When Mn3As2 (C2/m) is calculated with MACE-MPA-0 (machine-learned potential), the V/N is 14.5 Å^3/atom.

When LaBiPb2 (P4/mmm) is calculated with r2SCAN, the V/N is 30.9 Å^3/atom.

When rhombohedral ordered Na0.5Li0.5Ta0.5Nb0.5O3 (R3) is calculated with MACE-MPA-0 (machine-learned potential), the V/N is 12.6 Å^3/atom.

We ran PET-OMat-S (machine-learned potential) on rhombohedral Mn3CuC (R-3m) and found that its V/N is 11.4 Å^3/atom.

When GeSiO4 (C2221) is calculated with SevenNet-l3i5 (machine-learned potential), the V/N is 15.4 Å^3/atom.

We ran Tersoff (force field) on gallium(III) nitride and found that its V/N is 11.4 Å^3/atom. When GaN (P63mc) is measured, the volume is 11.52 Å³/atom (diffraction).

When monoclinic ordered Mg0.5Hg1.5GeSe4 (C2) is calculated with optB88-vdW, the V/N is 27.8 Å^3/atom.

We ran PBE on monoclinic TeSe5 (C2) and found that its V/N is 29.4 Å^3/atom.

When trigonal niobium subcarbide (P-3m1) is calculated with PBEsol, the V/N is 13.8 Å^3/atom.

We ran PBE on monoclinic NiZn (C2/m) and found that its V/N is 12.1 Å^3/atom. When NiZn (Pm-3m) is measured, the volume is 12.30 Å³/atom (diffraction).

We ran vdW-DF-cx on monoclinic YCBr (C2/m) and found that its V/N is 21.2 Å^3/atom.

When monoclinic SiGeN2O (Cc) is calculated with PBE, the V/N is 13.2 Å^3/atom.

When InBAlAs3 (Imm2) is calculated with PBEsol, the V/N is 21.1 Å^3/atom.

We ran PBE on alpha-Sr2VO4 (I4/mmm) and found that its V/N is 13.4 Å^3/atom. As measured, Sr2VO4 (I4/mmm) has a volume of 13.22 Å³/atom (diffraction).

When orthorhombic ordered Na0.5Li0.5AgCl2 (Pmm2) is calculated with PET-MAD-S 1.6 (machine-learned potential), the V/N is 20.7 Å^3/atom.

We ran MACE-MPA-0 (machine-learned potential) on BaSc2HfO6 (Pmc21) and found that its V/N is 13.0 Å^3/atom.

We ran PBEsol+D3(BJ) on InGaAl4As6 (C222) and found that its V/N is 23.1 Å^3/atom.

When orthorhombic Cd3F2Br2Cl2 (Fmmm) is calculated with PBEsol, the V/N is 28.1 Å^3/atom.

When Co6Cu (R-3m) is calculated with EAM (force field), the V/N is 11.3 Å^3/atom.

We ran PBEsol on AlGa3AsP3 (R3m) and found that its V/N is 20.8 Å^3/atom.

When orthorhombic AuCuHgI4 (P222) is calculated with PBE, the V/N is 37.1 Å^3/atom.

We ran LDA on monoclinic KO3Cl (P21/m) and found that its V/N is 15.6 Å^3/atom. Experimentally, it has a volume of 17.05 Å³/atom (diffraction).

We ran PET-OMat-S+D3(BJ) (machine-learned potential) on CdHgTe2 (R3m) and found that its V/N is 35.0 Å^3/atom.

We ran MACE-MPA-0 (machine-learned potential) on orthorhombic GdCo3Ni2 (Cmmm) (remark: not the ground state) and found that its V/N is 13.9 Å^3/atom.

We ran MACE-MPA-0 (machine-learned potential) on rhombohedral BiSbCr2O6 (R3) and found that its V/N is 13.1 Å^3/atom.

We ran vdW-DF-cx on cubic ordered Sc3Mg0.5Cd0.5C (Fm-3m) and found that its V/N is 18.8 Å^3/atom.

When In5P2As3 (C2) is calculated with PET-MAD-S 1.6 (machine-learned potential), the V/N is 27.3 Å^3/atom.

When L12 Cu3Pt is calculated with PBE, the V/N is 13.0 Å^3/atom.

When monoclinic ordered MoS1.25Se0.75 (Pm) is calculated with PET-MAD-S 1.6+D3(BJ) (machine-learned potential), the V/N is 18.9 Å^3/atom.

We ran LDA on orthorhombic GeCSi4 (C2221) and found that its V/N is 16.1 Å^3/atom.

When orthorhombic ordered Zr0.5Ti0.5O2 (Pmc21) is calculated with PBE, the V/N is 19.0 Å^3/atom.

When Sc4In3AlN8 (Cm) is calculated with PBEsol, the V/N is 11.4 Å^3/atom.